Simulation summary

| compound | space group | method | result | expt. |
|---|---|---|---|---|
| V<sub>2</sub>WMn | F-43m | r²SCAN | magnetic moment at the W site -0.32 μ_B; magnetic moment at the Mn site 1.48 μ_B | - |
| NaZnZr2F11 | C2/m | r²SCAN | average Bader charge of Na 0.92 e; average Bader charge of Zn 1.57 e; average Bader charge of Zr 2.90 e; average Bader charge of F -0.75 e | - |
| iron trifluoride | P6/mmm | r2SCAN+U | V/N 15.6 Å3/atom | FeF3 (R-3c): volume 12.98 Å³/atom (diffraction) |
| TaV<sub>5</sub>Mo<sub>2</sub> | I4/mmm | r²SCAN | average Bader charge of Ta -0.26 e; average Bader charge of V 0.40 e; average Bader charge of Mo -0.86 e | - |
| Mo<sub>4</sub>InAlC<sub>2</sub> | P-6m2 | r²SCAN | average Bader charge of Mo 0.58 e; average Bader charge of In -0.10 e; average Bader charge of Al 0.68 e; average Bader charge of C -1.45 e | - |
| DyFeC<sub>2</sub> | Amm2 | r²SCAN | bulk elastic modulus 154 GPa | - |
| ZnBeO<sub>2</sub> | I-42d | r²SCAN | V<sub>zz</sub>(Zn) 4.35 ×10²¹ V/m²; η<sub>Q</sub>(Zn) 0.00; magnitude of the Zn quadrupole coupling constant 12.8 MHz; highest NQR transition frequency for Zn 3.85 MHz; V<sub>zz</sub>(Be) -0.06 ×10²¹ V/m²; η<sub>Q</sub>(Be) 0.00 | - |
| EuClF | P4/nmm | r²SCAN | VB1–VB2 splitting in the spin channel of the VBM 0.00 eV | - |
| LaMgBi<sub>2</sub> | P4/mmm | r2SCAN+rVV10 | Fermi-level DOS including spin-orbit effects 0.53 per eV per atom | - |
| CrP<sub>2</sub>O<sub>7</sub> | C2/c | r2SCAN+U | average QTAIM atomic volume of Cr 6.8 Å³; average QTAIM atomic volume of P 2.7 Å³; average QTAIM atomic volume of O 14.2 Å³ | - |
| SrSn4Se8 | R-3m | r2SCAN+rVV10 | N(E<sub>F</sub>) 0.40 per eV per atom | - |
| beta-manganese(II) pyrovanadate | C2/m | r2SCAN+U | electron DOS effective mass 3.6 m0; N<sub>c</sub> at room temperature 1.7e+20 per cm³; CB1–CB2 separation within the CBM spin channel 0.11 eV; absolute energy difference between the majority- and minority-spin conduction band edges 0.34 eV; valence-band hole effective mass 1.8 m0; hole density-of-states effective mass 2.9 m0 | - |